Calculated properties

ScRhO3 (#148) by r2SCAN meta-GGA => V/N 11.1 A^3/atom
YAgO2 (#141) by r2SCAN meta-GGA => V/N 14.3 A^3/atom
Ti6B2C3O2 (#166) by r2SCAN meta-GGA => V/N 9.7 A^3/atom
TaMoO4 (Cmmm) by r²SCAN+U => V/N 12.0 A^3/atom
HfTa3C2 (Pm) by r2SCAN meta-GGA => V/N 14.3 A^3/atom
RbAuAl2Te4 (P-1) by r2SCAN meta-GGA => V/N 40.6 A^3/atom
KCa3N12 (#191) by DFT (PBEsol) => V/N 13.1 A^3/atom
Ag3Cd3Ga11Te20 (#146) by r²SCAN+rVV10 => V/N 30.1 A^3/atom
CuAl3Sb2Te2 (#115) by r2SCAN meta-GGA => V/N 28.4 A^3/atom
KCoIr2Te8 (P-1) by r2SCAN meta-GGA => V/N 29.2 A^3/atom
V4C3 (#65) by DFT (PBEsol) => V/N 9.7 A^3/atom
Li2Cu8B19C22N19I10 (P1) by r²SCAN+rVV10 => V/N 14.0 A^3/atom
Lu5YN4 (#164) by r2SCAN meta-GGA => V/N 16.7 A^3/atom
Li2Ni5TiO8 (#71) by r2SCAN meta-GGA => V/N 8.9 A^3/atom
HfNb2C3 (#164) by r2SCAN meta-GGA => V/N 11.6 A^3/atom
trinickel boride (#167) by DFT (PBEsol) => V/N 9.7 A^3/atom [measured: Ni3B (Pnma): volume 9.48 Å³/atom (293 K, diffraction)]
Mn3TaO8 (C2/m) by HSE06 hybrid DFT => V/N 10.1 A^3/atom
Co3RuGa4 (Im-3m) by DFT (PBEsol) => V/N 12.0 A^3/atom
Hf3V4O16 (#115), spin-restricted by r²SCAN+U => V/N 12.3 A^3/atom
ZnInGaAsPS (#8) by r2SCAN meta-GGA => V/N 22.7 A^3/atom
Zn3BeTe4 (P-43m) by r2SCAN meta-GGA => V/N 27.0 A^3/atom
Cu7Be6 (#166) by r2SCAN meta-GGA => V/N 9.7 A^3/atom
Cd2Si3Se6S2 (#3) by r2SCAN meta-GGA => V/N 26.1 A^3/atom
Ba7Ru2O12 (#18) by r2SCAN meta-GGA => V/N 17.5 A^3/atom
Li4MoO5 (#15) by r²SCAN+U => V/N 8.7 A^3/atom [measured: Li4MoO5 (P-1): volume 8.91 Å³/atom (diffraction)]
BiHg2TaO3F3 (#7) by r²SCAN+rVV10 => V/N 15.1 A^3/atom
Ni5HfO4(BO3)2 (Pnma) by r²SCAN+U => V/N 9.8 A^3/atom [measured: volume 9.78 Å³/atom (diffraction)]
MgNiBe4 (F-43m) by r2SCAN meta-GGA => V/N 9.6 A^3/atom
Ba3La2Ge2S4 (#166) by r²SCAN+rVV10 => V/N 28.6 A^3/atom
Sc2CuN (#107) by r2SCAN meta-GGA => V/N 14.1 A^3/atom
LiMo4N5 (R3m) by r2SCAN meta-GGA => V/N 9.8 A^3/atom
Ba3Al2Bi4 (#15) by HSE06 hybrid DFT => V/N 38.3 A^3/atom